First-principles data

According to GFN1-xTB (tight binding), In2GaAlN4 in P3m1 (under biaxial strain of -0.8% in the (0001) plane) has an atomic volume of 15 Å3/atom.
At the PBEsol level, cesium sodium lanthanum chloride (Cs2NaLaCl6) in P4/mmm (remark: without LO-TO splitting) shows an ω_max(Γ) of 282 cm-1.
At the PBEsol level, Ce3TaO6Cl3 in P63/m (+2.4% biaxial strain in the (0001) plane) shows a unit cell dimension a of 9.381 Å, a lattice constant c of 5.284 Å, a density of 6.627 g/cc, a mean nearest-neighbor separation of 2.298 Å, a minimum distance from Ce to its nearest neighbors of 2.306 Å and a first-shell Ce bond distance (max.) of 2.641 Å. Experimentally, unstrained Ce3TaO6Cl3 (P63/m) has a = 9.317, c = 5.356 Å (diffraction).
According to PBE+D3(BJ), W3MoS8 in P-6m2 (-4.5% biaxial strain in the (0001) plane) has a calculated min. direct gap of 1.928 eV. Measurements on Mo0.25W0.75S2 (alloy, P63/mmc) find a band gap of 2.27 eV (1 layer, 300 K, scanning tunnelling spectroscopy).
At the SevenNet-l3i5 (machine-learned potential) level, CrWCN in P3m1 shows a lowest ω_opt(Γ) (< 0 if imaginary) of 190.0 cm-1.
At the r2SCAN level, WMoN2 in Cc (under biaxial strain of -3% in the (001) plane) shows a first-shell N bond distance (max.) of 2.229 Å and a strain perpendicular to the (001) plane of 2.193 %.
At the PBEsol level, Na4GeO4 in P-1 shows a density of 3.105 g/cc, a mean nearest-neighbor separation of 2.020 Å, a unit cell dimension a of 5.680 Å, a b lattice parameter of 5.694 Å, a lattice constant c of 8.598 Å and a ⟨d⟩ from the Ge site to its 4 NNs of 1.780 Å. Experiment gives it a = 5.688, b = 5.701, c = 8.583 Å (single crystal, single-crystal X-ray diffraction, on the paper's own axes).
According to PBEsol, Ni2PAs in C2/m (at p = 6 GPa) has an atomic volume of 13 Å3/atom.
At the PBE level, Mn3Pt12Al in P-6m2 shows a unit cell dimension a of 5.538 Å and a lattice constant c of 9.095 Å.
At the SevenNet-l3i5 (machine-learned potential) level, PbAl2ZrO6 in I-42m (remark: without LO-TO splitting) shows an ω_max(Γ) of 705 cm-1.
At the B3LYP level, ZnO in F-43m shows a calculated band gap Eg of 2.4 eV. Experimentally, ZnO (F-43m) has a band gap of 3.27 eV (zinc blende).
At the PET-MAD-S 1.6 (machine-learned potential) level, VW2MoSi8 in P2/m (under biaxial strain of -1% in the (010) plane) shows an atomic volume of 13 Å3/atom.
At the PBE level, GaAs in P63/mmc shows a ΔEf of 0.0 eV per atom. In the lab, GaAs (zincblende, F-43m) shows a formation enthalpy of -74.1 kJ/mol (298.15 K).
At the GFN1-xTB (tight binding) level, fluorite-type cobalt disilicide in Fm-3m (uniaxially strained by +2.4% along [111], zero transverse strain) shows a lowest ω_opt(Γ) (< 0 if imaginary) of 279.9 cm-1.
According to PBE, RbLiTa2O6 in Amm2 has a ΔEf of -2.6 eV per atom.
According to PBE, CdPbTe2 in P-4m2 (lattice fixed to that of CdHgTe2) has a hole eff. mass (directional harmonic avg.) of 0.408 m₀.
According to rigid-ion Morse (force field), Zr2TiSiO8 in I-4m2 has a polycrystalline shear modulus in the Voigt-Reuss-Hill approximation of 83.20 GPa, a Young's modulus (Voigt–Reuss–Hill average) of 222.9 GPa, a stiffness matrix element C11 of 433.3 GPa, a stiffness matrix element C12 of 152.2 GPa, a stiffness matrix element C13 of 126.5 GPa and a stiffness matrix element C33 of 407.2 GPa.
At the LDA level, KLiNb2O6 in R32 shows an electron effective mass m* of 0.47 m₀.
According to rVV10, GaAlPSb in Pmm2 (remark: doubtful: it includes the strain energy of another functional's geometry) has a ΔEf of -0.3 eV per atom.
At the r2SCAN level, PbF2 in Fm-3m shows a bulk modulus of 77 GPa. When it is measured, the bulk modulus is 60.17 GPa (fluorite, 298 K, adiabatic, from single-crystal elastic constants, resonance).
According to PBEsol, hcp Cu in P63/mmc has an atomic volume of 11 Å3/atom. Experiment gives Cu (Fm-3m) a volume of 11.81 Å³/atom (diffraction).
At the PBE level, a sheet of GaSb3Te6 (remark: doubtful) shows a vacuum work function of 4.9 eV.
According to PET-OMat-S (machine-learned potential), vanadium(II) selenide (VSe) in Fm-3m (initial space group R-3m) (remark: not the ground state) has a ΔEf of -0.3 eV per atom.
At the rev-vdW-DF2 level, AlTlNP in P3m1 shows a density of 6.475 g/cc, a mean nearest-neighbor separation of 2.202 Å, a unit cell dimension a of 3.102 Å, a lattice constant c of 8.506 Å and a ⟨d⟩ from the Tl site to its 3 NNs of 2.932 Å.